PBE predicts that YScSi2O7 in No. 5 (under biaxial strain of -1.5% in the (001) plane) has an a of 6.649 Å, a b lattice parameter of 8.644 Å, a cell length c of 4.801 Å, a D_calc of 3.708 g/cm^3, a mean nearest-neighbour (NN) spacing of 1.735 Å and a d_min(Sc–first shell) of 2.106 Å. PBE gives orthorhombic TiNiSi (under biaxial strain of -1% in the (001) plane) an a of 6.097 Å, a b lattice parameter of 3.627 Å, a cell length c of 7.079 Å, a D_calc of 5.713 g/cm^3, a mean nearest-neighbour (NN) spacing of 2.390 Å and a d_min(Ni–first shell) of 2.302 Å. As measured, TiNiSi (Pnma) has a = 6.139 Å (powder, Guinier X-ray diffraction, on the paper's own axes).